Calculated properties

[HISS] ordered Sb2Te2Se0.5S0.5 (P2/m): theoretical band gap = 0.5 eV
[SCAN+rVV10] Y3Al4Ge2 (P-62m): theoretical band gap = 0.0 eV
[DD-r2SCANH+SOC] ordered AuBr0.5I0.5 (P-421m), -1% uniaxial strain along [110]: theoretical band gap = 2.6 eV
[DFT-HSE06] Hf2WNi (P4/mmm): theoretical band gap = 0.0 eV
[DFT-HSE06] GaAlNP (P3m1), -0.75% uniaxial strain along [11-20]: theoretical band gap = 0.0 eV
[DFT-HSE06] SnSSe (P21/m): theoretical band gap = 1.5 eV; vs experimental value: SnSSe (alloy, P-3m1): band gap = 1.59 eV (nanostructure, diffuse reflectance)
[GW (G0W0@r2SCAN)] NaBrF2 (P63/mmc): theoretical band gap = 5.6 eV
[DFT-r2SCAN] Mn2CoSn (F-43m), -2% biaxial strain in the (111) plane: theoretical band gap = 0.0 eV
[DFT-r2SCAN] TiCu2Ir (Fm-3m): theoretical band gap = 0.0 eV
[DFT-HSE06] c-BN: theoretical band gap = 5.9 eV; vs experimental value: band gap = 6.35 eV (cubic (c-BN))
[DFT-r2SCAN] IrSi (P4/nmm): theoretical band gap = 0.0 eV
[DFT-r2SCAN] Hg3Zn3S4Se2 (P3m1): theoretical band gap = 0.6 eV
[DFT-PBEsol] Si6GeC5 (P31m): theoretical band gap = 1.4 eV
[RS-DDH] ordered Sr0.5Ca0.5O (P4/nmm), 4 + 4 superlattice: theoretical band gap = 5.7 eV
[rev-vdW-DF2] Ti3SiN2 (P63/mmc), on the lattice of Ti3GeN2: theoretical band gap = 0.0 eV
[DFT-HSE06] Au2Cd3 (P-3m1): theoretical band gap = 0.0 eV
[DFT-r2SCAN] SrGaP (P3m1) (remark: doubtful: the gap is so narrow that the bands may be crossed or inverted): theoretical band gap = 0.1 eV
[HISS] HgGaAlS3Se (P1): theoretical band gap = 3.0 eV
[SCAN] MgTiIrAl (F-43m), +2.4% biaxial strain in the (001) plane: theoretical band gap = 1.0 eV
[DFT-HSE06] BaCu2S2 (I41/amd), -1% biaxial strain in the (001) plane: theoretical band gap = 2.7 eV; vs experimental value: unstrained BaCu2S2 (phase not stated): band gap = 2.3 eV
[DFT-HSE06] Mg2Zn3S3Te2 (R3m), on the lattice of Cd2Zn3S3Te2: theoretical band gap = 1.2 eV
[DFT-HSE06] W4Nb3Mo (Cm), +1.5% biaxial strain in the (001) plane: theoretical band gap = 0.0 eV
[WC] ZrRuNiMg (F-43m), on the lattice of ZrRuNiIn: theoretical band gap = 0.0 eV
[PBEsol+DMFT] ordered Hf1.5Ti0.5CGe (P3m1): theoretical band gap = 0.0 eV
[DFT-HSE06] TiCu2Al2 (I4/mmm): theoretical band gap = 0.0 eV
[TM] CdPbSb2 (I-42d): theoretical band gap = 0.0 eV
[DSH] rutile SnO2 (P42/mnm), +2.4% uniaxial strain along [100]: theoretical band gap = 4.1 eV; vs experimental value: SnO2 (P42/mnm): band gap = 3.7 eV (n-type)
[r2SCAN+D3(BJ)] geikielite (MgTiO3), -1.2% uniaxial strain along [1-100]: theoretical band gap = 4.0 eV; vs experimental value: unstrained MgTiO3 (R-3): band gap = 3.7 eV (298 K)
[TPSSh] zinc blende HgSe (F-43m), -1% biaxial strain in the (110) plane: theoretical band gap = 0.2 eV; vs experimental value: unstrained HgSe (F-43m): band gap = 0.0 eV (zero-gap material)
[GW (G0W0@r2SCAN)] TeS2 (C2), +3.6% biaxial strain in the (100) plane, other dimensions held: theoretical band gap = 1.8 eV
[DFT-PBEsol] ordered Sn0.125Ge0.75Si0.125 (P3m1), at 1.5 GPa: theoretical band gap = 0.0 eV
[DD-r2SCANH] MgMoN2 (P63/mmc), +1.6% uniaxial strain along [11-20]: theoretical band gap = 1.1 eV